{"compound": "Al1 Au1 Se1 Te1", "space_group": "R3m, #160", "method": "BLYP", "energy of formation [eV/atom]": -0.41}
{"compound": "Mo1 N2 V1", "space_group": "R-3m, #166", "method": "DFT-PBE", "remark": "doubtful: it includes the strain energy of another functional's geometry", "energy of formation [eV/atom]": -0.49}
{"compound": "K1 Li1 Nb2 O6", "space_group": "R3, #146", "method": "DFT-r2SCAN", "remark": "doubtful: it includes the strain energy of another functional's geometry", "energy of formation [eV/atom]": -2.78}
{"compound": "Hf1 Mo2 O8 Zr1", "space_group": "C222, #21", "method": "DFT-PBEsol", "energy of formation [eV/atom]": -2.72}
{"compound": "Ga1 N2 Y1", "space_group": "P3m1, #156", "method": "DFT-PBE", "energy of formation [eV/atom]": -0.82}
{"compound": "Al2 Ta1 Ti1", "space_group": "Pmmm, #47", "method": "r2SCAN+rVV10", "energy of formation [eV/atom]": -0.37}
{"compound": "Ba4 Cd1 Sn2 Tl1", "space_group": "R-3m, #166", "method": "DFT-PBE", "energy of formation [eV/atom]": -0.52}
{"compound": "cubic perovskite KPbCl₃", "method": "PET-OMAD-S (machine-learned potential)", "energy of formation [eV/atom]": -1.43}
{"compound": "Pb2ZrNbO6", "space_group": "P4/mmm", "method": "SevenNet-0 (machine-learned potential)", "energy of formation [eV/atom]": -2.18}
{"compound": "C2 Mn1 Na2 O6", "space_group": "P2₁/c, #14", "method": "PBE+U", "energy of formation [eV/atom]": -2.04}
{"compound": "CaWO4", "space_group": "I41/amd", "method": "DFT-PBE", "energy of formation [eV/atom]": -2.64, "experiment": "CaWO4 (I41/a): formation enthalpy -1645 kJ/mol, or -2.842 eV/atom (298 K, Barin's thermochemical tables)"}
{"compound": "As1 In2 P1", "space_group": "F-43m, #216", "method": "LAK", "remark": "doubtful: it includes the strain energy of another functional's geometry", "energy of formation [eV/atom]": -0.44}
{"compound": "Al3 Fe1 Ga1 Ni3", "space_group": "P4mm, #99", "method": "WC", "energy of formation [eV/atom]": -0.50}
{"compound": "As2 Sr1 Zr1", "space_group": "R-3m, #166", "method": "PET-MAD-S 1.6 (machine-learned potential)", "energy of formation [eV/atom]": -1.39}
{"compound": "C15 HfNi₂", "method": "DFT-PBEsol", "energy of formation [eV/atom]": -0.50}
{"compound": "La1 Tl2", "space_group": "P6₃/mmc, #194", "method": "PBE+D3(BJ)", "energy of formation [eV/atom]": -0.34}
{"compound": "O5 Ta1 V1", "space_group": "I4mm, #107", "method": "DFT-PBEsol", "remark": "doubtful", "energy of formation [eV/atom]": -2.36}
{"compound": "Ag2 Cu1 Sn1", "space_group": "Pmm2, #25", "method": "DFT-r2SCAN", "energy of formation [eV/atom]": 0.09}
{"compound": "Al1 Ga1 In3 Sb5", "space_group": "Cm, #8", "method": "DFT (LDA)", "remark": "doubtful: it includes the strain energy of another functional's geometry", "energy of formation [eV/atom]": -0.10}
{"compound": "Ga1 N5 Sc2 Y2", "space_group": "R3m, #160", "method": "MACE-MPA-0 (machine-learned potential)", "energy of formation [eV/atom]": -1.42}
{"compound": "Al1 O4 Ta1", "space_group": "Cmmm, #65", "method": "DFT-r2SCAN", "remark": "doubtful: it includes the strain energy of another functional's geometry", "energy of formation [eV/atom]": -3.19}
{"compound": "stannite Ag₂ZnSiS₄", "method": "PW91", "remark": "doubtful: it includes the strain energy of another functional's geometry", "energy of formation [eV/atom]": -0.48}
{"compound": "Mg14WGa", "space_group": "Amm2", "method": "PW91", "remark": "doubtful: it includes the strain energy of another functional's geometry", "energy of formation [eV/atom]": 0.13}
{"compound": "N3 Ta2 V1", "space_group": "P-6, #174", "method": "r2SCAN+rVV10", "energy of formation [eV/atom]": -1.34}
{"compound": "Ga1 In1 Se2", "space_group": "I222, #23", "method": "SCAN", "remark": "doubtful: it includes the strain energy of another functional's geometry", "energy of formation [eV/atom]": -0.46}
{"compound": "B1 N2 Sc1", "space_group": "P3m1, #156", "method": "PET-MAD-S 1.6 (machine-learned potential)", "energy of formation [eV/atom]": -0.87}
{"compound": "S1 Se1 V1", "space_group": "P-6m2, #187", "system": "ferromagnetically ordered", "method": "PBE+D3(BJ)", "energy of formation [eV/atom]": -0.83}
{"compound": "β-SbO₂", "method": "MS2", "remark": "doubtful: it includes the strain energy of another functional's geometry", "energy of formation [eV/atom]": -1.57, "experiment": "Sb2O4 (orthorhombic, Pna21): formation enthalpy -214 kcal/mol (298 K)"}
{"compound": "Au2O3", "space_group": "Fdd2", "method": "DFT-PBE", "remark": "doubtful", "energy of formation [eV/atom]": -0.10, "experiment": "formation enthalpy -12.98 kJ/mol (298 K)"}
{"compound": "Y2SbVO7", "space_group": "Imma", "method": "PBE+U", "energy of formation [eV/atom]": -3.09}
{"compound": "Re2 S1 Se3", "space_group": "P3m1, #156", "method": "PET-OMat-S (machine-learned potential)", "remark": "doubtful: it includes the strain energy of another functional's geometry", "energy of formation [eV/atom]": -0.12}
{"compound": "TaNb2ZrN4", "space_group": "R3m", "method": "DFT-PBE", "energy of formation [eV/atom]": -1.16}